Experimentally, CaBi2 (Cmcm) has a volume of 30.82 Å³/atom (diffraction). When CaBi2 in Cmcm, No. 63 is calculated with DFT-PBEsol, the volume per atom is 30 Å³ per atom. When CaTi2SnO6 in Amm2, No. 38 is calculated with r²SCAN+rVV10, the volume per atom is 13 Å³ per atom. We ran DFT-r2SCAN on TiCo7 in Fm-3m, No. 225 and found that its volume per atom is 11 Å³ per atom. We ran DFT-r2SCAN on Y2Co2O7 in Fd-3m, No. 227 and found that its volume per atom is 11 Å³ per atom.